Calculations on lithium chloride in No. 216 with PET-OMAD-S (machine-learned potential) yield a mean atomic volume of 20 A^3/atom. In the lab, LiCl (Fm-3m) shows a volume of 17.00 Å³/atom (diffraction).
With CHGNet 0.3.0 (machine-learned potential), we obtain for CsCl-type HfRu a mean atomic volume of 17 A^3/atom. When it is measured, the volume is 16.77 Å³/atom (diffraction).
Calculations on antiperovskite Li3OF with PBEsol yield a mean atomic volume of 10 A^3/atom.
With PBEsol, we obtain for the indium gallium aluminum nitride InGaAl2N4 in No. 6 (+1.5% (010) biaxial strain) a mean atomic volume of 12 A^3/atom.